monoclinic SnThS<sub>3</sub> (P2<sub>1</sub>/m, no. 11) | DFT-PBEsol | bulk elastic modulus 56 GPa
Ir2Cu2Al3 (I4mm) | DFT-PBEsol | ΔE<sub>f</sub> -0.52 eV/atom
monoclinic Al<sub>6</sub>CuRu<sub>2</sub> (C2/c, no. 15), ε_[010] = -1%, uniaxial | DFT-r2SCAN | V/N 16.4 Å3/atom
trigonal Hg<sub>4</sub>Pb<sub>2</sub>SSe<sub>5</sub> (P3m1, no. 156) | TPSSh (remark: doubtful) | calculated electronic band gap 0.52 eV
tetragonal CrCs<sub>4</sub>Se<sub>4</sub> (I-42m, no. 121) | MGGAC | magnetization M 0.22 μB per atom
Ni7AlGe2 (I4/mmm) | DFT-PBEsol | V/N 12.2 Å3/atom
orthorhombic HgAg<sub>2</sub>GeSe<sub>4</sub> (Pmn2<sub>1</sub>, no. 31), (001) biaxial strain, ε = -1% | N12 | energy difference ΔE with respect to the unstrained lattice 1.435 meV/atom | average of the two in-plane principal stresses (tension taken as positive) -0.766 GPa
tetragonal AgRu<sub>4</sub>MoNb<sub>2</sub> (P4/mmm, no. 123), (001) plane strained biaxially by -3%, remaining dimensions unchanged | rMS-RPBEl | density of states N(E) averaged over approximately E<sub>F</sub> ± 0.2 eV 0.732 states/eV per atom | energy difference ΔE with respect to the unstrained lattice 49.29 meV/atom | average of the two in-plane principal stresses (tension taken as positive) -17.84 GPa
CdMnTe2 (Cm), -1% biaxial strain in the (001) plane | DFT (LDA) | magnetization M 0.00 μB per atom
L10 PtCo, [100], [001] shear strain component = +1.12% | DFT-HSE06 (remark: doubtful: it relaxed to a cell whose proportions differ from the given one's by over 8%) | calculated electronic band gap 0.00 eV [measured: unstrained PtCo (phase not stated): band gap 0 eV (metallic, no gap)]
tetragonal NiPt<sub>4</sub>Fe<sub>5</sub> (P4/mmm, no. 123), ε_[001] = +1.5%, uniaxial | BEEF-vdW | density of states N(E) averaged over approximately E<sub>F</sub> ± 0.2 eV 0.647 states/eV per atom | DOS spin polarization near E<sub>F</sub> -45.34 % | maximum atom-resolved spin moment 2.867 Bohr magnetons
trigonal Sn<sub>2</sub>AgNi<sub>2</sub> (P3m1, no. 156) | DFT-r2SCAN | crystallographic density D<sub>x</sub> 9.062 g/cm^3 | mean distance to the closest neighbouring atom 2.592 Å | unit cell dimension a 4.274 Å | cell parameter along the c axis 5.359 Å | average distance from the Ag site to its 11 nearest neighbors 2.851 Å
Mg2Cd5STe6 (Cm) | DFT-r2SCAN | ΔE<sub>f</sub> -0.74 eV/atom
tetragonal AlPd<sub>3</sub>Mn<sub>2</sub> (P4mm, no. 99), opposite spins on successive (110) layers | MS-PBEl | magnetization M 0.00 μB per atom
MgTi3Cu4 (R-3m) | DFT-r2SCAN | V/N 14.4 Å3/atom
cubic Fe<sub>13</sub>Ge<sub>3</sub> (Pm-3m, no. 221) | PET-OMat-S (machine-learned potential) | V/N 11.7 Å3/atom
ZrFe4Al8 (I4/mmm), at 5 GPa | r²SCAN+rVV10 | magnetization M 0.46 μB per atom
tetragonal GaAu<sub>4</sub> (I-42m, no. 121) | DFT-HSE06 | density of states N(E) averaged over approximately E<sub>F</sub> ± 0.2 eV 0.333 states/eV per atom
monoclinic Zr<sub>3</sub>HfS<sub>3</sub>Se<sub>5</sub> (Cm, no. 8), [010], [100] shear strain component = +3% | SevenNet-0+D3(BJ) (machine-learned potential) | energy difference ΔE with respect to the unstrained lattice 0.539 meV/atom | σ<sub>shear</sub> 0.238 GPa
cubic AlNiMn<sub>6</sub> (Pm-3, no. 200) | PET-OMat-S (machine-learned potential) | ΔE<sub>f</sub> -0.06 eV/atom
Sn3HgZn3S7 (R3m) | DFT-PBEsol | ΔE<sub>f</sub> -0.40 eV/atom
C2HgN2Se2 (P21/c), -1% uniaxial strain along [010] | rVV10 | V/N 21.5 Å3/atom
cubic IrLiCs<sub>2</sub>O<sub>6</sub> (Fm-3m, no. 225) | MACE-MPA-0 (machine-learned potential) (remark: without LO-TO splitting) | highest phonon wavenumber at q = 0 (without LO–TO splitting) 683 cm⁻¹
trigonal CdIn<sub>6</sub>Eu<sub>2</sub> (P-3m1, no. 164) | DFT-PBEsol | density of states N(E) averaged over approximately E<sub>F</sub> ± 0.2 eV 1.132 states/eV per atom | DOS spin polarization near E<sub>F</sub> 60.53 % | G<sub>VRH</sub> 16.46 GPa | E<sub>Hill</sub> 44.37 GPa | second-order elastic constant C<sub>11</sub> 72.53 GPa | second-order elastic constant C<sub>12</sub> 36.14 GPa
cubic PbSn<sub>3</sub>Te<sub>4</sub> (Pm-3m, no. 221), 6 GPa | M08-HX | calculated electronic band gap 2.25 eV
LaInHgS3 (Cmcm), -1% uniaxial strain along [100] | DFT-r2SCAN | V/N 28.2 Å3/atom
orthorhombic TiAg<sub>2</sub>Se<sub>3</sub> (Cmc2<sub>1</sub>, no. 36) | TASK | calculated electronic band gap 0.62 eV
rhombohedral Cu<sub>6</sub>Pt (R-3, no. 148) | EAM (force field) (remark: without LO-TO splitting) | highest phonon wavenumber at q = 0 (without LO–TO splitting) 267 cm⁻¹
hexagonal Al<sub>3</sub>CoTi<sub>2</sub> (P6<sub>3</sub>/mmc, no. 194) | DFT-r2SCAN | V/N 14.7 Å3/atom
monoclinic Ti<sub>3</sub>HfSe<sub>8</sub> (C2/m, no. 12) | DFT-r2SCAN | V/N 22.7 Å3/atom
cubic BiLa<sub>6</sub>Se<sub>8</sub> (Fm-3m, no. 225) | PBEsol+U | density of states N(E) averaged over approximately E<sub>F</sub> ± 0.4 eV 0.533 states/eV per atom
cubic Hf3N4 (I-43d) | DFT-HSE06 | calculated minimum direct energy gap 1.953 eV | directionally averaged hole effective mass (harmonic mean) 0.483 m_0 [measured: band gap 1.8 eV (at an unstated temperature, by x-ray absorption and emission)]